First-principles data

With r2SCAN+rVV10, we obtain for C$_{15}$H$_{10}$MnO$_{7}$ (C2/c) an AFM ordering temperature (T$_{N}$) of 13 K, a T$_{ord}$ (mean field) of 24 K, a Curie–Weiss temperature of -27 K, a width of the magnon spectrum of 2.6 meV, a maximum spin-wave velocity of 1.3 km/s and a minimum spin-wave velocity of 0.87 km/s.

With r2SCAN+U+rVV10, we obtain for InTiVCl6 (C2/c) an AFM ordering temperature (T$_{N}$) of 10 K, a T$_{ord}$ (mean field) of 30 K, a Curie–Weiss temperature of 10 K, a width of the magnon spectrum of 19 meV and a maximum spin-wave velocity of 1.5 km/s.

With r²SCAN, we obtain for Sr$_{2}$Cr$_{2}$O$_{5}$N (P4/mmm) an AFM ordering temperature (T$_{N}$) of 88 K, a T$_{ord}$ (mean field) of 641 K, a Curie–Weiss temperature of 390 K, a width of the magnon spectrum of 533 meV, a maximum spin-wave velocity of 50 km/s and a minimum spin-wave velocity of 34 km/s.

Calculations on trigonal BaPdRhO6 (P312) with r²SCAN yield an AFM ordering temperature (T$_{N}$) of 79 K, a T$_{ord}$ (mean field) of 102 K, a Curie–Weiss temperature of 52 K, a width of the magnon spectrum of 24 meV, a maximum spin-wave velocity of 4.9 km/s and a minimum spin-wave velocity of 3.8 km/s.

With r2SCAN+U, we obtain for Rb$_{4}$CaMn$_{3}$F$_{12}$ (Im$\bar{3}$m) an AFM ordering temperature (T$_{N}$) of 43 K, a T$_{ord}$ (mean field) of 69 K, a Curie–Weiss temperature of -71 K, a width of the magnon spectrum of 7.1 meV and a maximum spin-wave velocity of 2.7 km/s.

Calculations on stannite Cu2MnSnS4 (I-42m) with r²SCAN yield an AFM ordering temperature (T$_{N}$) of 15 K, a T$_{ord}$ (mean field) of 32 K and a Curie–Weiss temperature of -55 K. As measured, it has a Néel temperature of 8.8 K (for Mn, of the Mn moments, by neutron diffraction and magnetic susceptibility, on a single crystal) and a Curie-Weiss temperature of -25 K (for Mn, from the magnetic susceptibility, on a single crystal).

With r2SCAN+rVV10, we obtain for Cs$_{3}$PtO$_{2}$ (Pnnm) an AFM ordering temperature (T$_{N}$) of 3.1 K, a T$_{ord}$ (mean field) of 6.6 K, a Curie–Weiss temperature of 0.24 K, a width of the magnon spectrum of 4.2 meV and a maximum spin-wave velocity of 2.1 km/s.

Calculations on rutile NiF$_{2}$ with r2SCAN+U yield an AFM ordering temperature (T$_{N}$) of 53 K, a T$_{ord}$ (mean field) of 71 K, a Curie–Weiss temperature of -82 K, a width of the magnon spectrum of 19 meV, a maximum spin-wave velocity of 6.5 km/s and a minimum spin-wave velocity of 3.9 km/s. When NiF2 (P42/mnm) is measured, the Néel temperature is 73 K (on a bulk sample) and the Curie-Weiss temperature is -116 K (tetragonal).